At the DFT-PBE level, Co<sub>20</sub>Al<sub>3</sub>B<sub>6</sub> in Fm-3m shows a maximum local spin moment of 1.160 μB. Experimentally, it has an ordered moment of 0.6 μB (for Co, thermomagnetic measurement).

According to DFT-PBEsol, CuAs2O4 in P42/mbc has a maximum local spin moment of 0.606 μB.